KTaP2 (space group I-42d) by LAK -> calculated smallest direct gap 1.208 eV
Nb2RuAl3 (space group P63/mmc) by PBEsol+DMFT -> calculated band gap 0.00 eV
InSb3SeTe5 (space group R3m) by r2SCAN+D3(BJ) -> density 6.335 g/cm³, mean distance to the nearest neighbour 2.975 Å, lattice constant a 4.232 Å, lattice constant c 60.69 Å, mean distance from the In site to its 6 nearest neighbours 2.926 Å
ordered PbS0.25Se0.5Te0.25 (space group C2/m) by r²SCAN -> calculated band gap 0.78 eV
Sc3As2S (space group Immm), -3% biaxial strain in the (100) plane, other dimensions held by HSE06 (remark: without LO-TO splitting) -> highest zone-center phonon 329 cm⁻¹
SrGeTeO6 (space group P312) by SevenNet-l3i5 (machine-learned potential) -> formation energy -1.81 eV per atom
aluminum tetraoxycarbide (space group Cmc2_1), +2% uniaxial strain along [010] by r²SCAN (remark: without LO-TO splitting) -> highest zone-center phonon 911 cm⁻¹
ordered In0.2Ga0.4Al0.4N (space group I-4m2) by r²SCAN -> lowest optical phonon at the zone centre (negative if imaginary) 106.5 cm⁻¹, mean lattice thermal conductivity at 300 K 72.89 W/(m K), lattice thermal conductivity across the c axis at 300 K 91.18 W/(m K), mean lattice thermal conductivity at 300 K with a single isotope of each element 77.32 W/(m K)
Hf3Rh3Ni2B (space group P-62m) by GGA-PBEsol -> formation energy -0.80 eV per atom
In2GaN3 (space group P-3m1) by r²SCAN -> volume 11.6 Å³ per atom
InAl2PAs2 (space group I-4m2), at 2 GPa by GGA-PBEsol (remark: without LO-TO splitting) -> highest zone-center phonon 407 cm⁻¹
Rb3AuI4 (space group Cmmm) by r²SCAN -> calculated band gap 2.85 eV
barium hexafluorostannate (space group Fm-3m), -0.8% biaxial strain in the (001) plane by PBEsol+D3 -> lowest optical phonon at the zone centre (negative if imaginary) -64.58 cm⁻¹
Ba2SrP2O6 (space group C2/m) by GGA-PBEsol -> density of states within about 0.4 eV of the Fermi level 0.186 states/eV per atom
MgBeGe2P4 (space group I-4), -1.2% biaxial strain in the (001) plane by LDA -> volume 18.9 Å³ per atom
HfSnO4 (space group P2_1/c) by PET-OMat-S (machine-learned potential) -> mean lattice thermal conductivity at 300 K 15.49 W/(m K), mean lattice thermal conductivity at 300 K with a single isotope of each element 15.72 W/(m K)
EuZn3In (space group I4mm) by GGA-PBEsol -> transverse speed of sound in a polycrystal 1.595 km/s, elastic Debye temperature 195.7 K
Mg2AsSbO6 (space group R-3) by GGA-PBEsol -> hole mass (harmonic mean over directions) 1.256 m_e, shear modulus (Hill average) 75.05 GPa, Young's modulus (Hill average) 190.7 GPa, elastic constant C11 284.2 GPa, elastic constant C12 99.27 GPa
Cs3CuF6 (space group P-1), at 4 GPa by SevenNet-l3i5 (machine-learned potential) (remark: doubtful) -> lowest optical phonon at the zone centre (negative if imaginary) 58.82 cm⁻¹
SrRu2O6 (space group P-31m), -4.5% biaxial strain in the (0001) plane, other dimensions held by GGA-PBEsol -> energy relative to the unstrained cell 63.91 meV/atom, mean in-plane stress, positive in tension -17.60 GPa
chalcopyrite ZnSiAs2 (space group I-42d) by r²SCAN -> formation energy -0.28 eV per atom; vs experimental value: formation enthalpy = -92.9 kJ/mol
SbNbO4 (space group Cmc2_1), +1.6% biaxial strain in the (001) plane by GGA-PBEsol -> volume 14.0 Å³ per atom; vs experimental value: unstrained SbNbO4 (Pna21): volume = 13.47 Å³/atom (diffraction)
3R β-CuCNS, -1% uniaxial strain along [11-20] by r²SCAN -> mean transverse strain 0.302 %
CaMg2Sb2 (space group P-3m1), +1% uniaxial strain along [11-20] by PET-OMat-S (machine-learned potential) -> volume 29.0 Å³ per atom; vs experimental value: unstrained CaMg2Sb2 (P-3m1): volume = 28.51 Å³/atom (diffraction)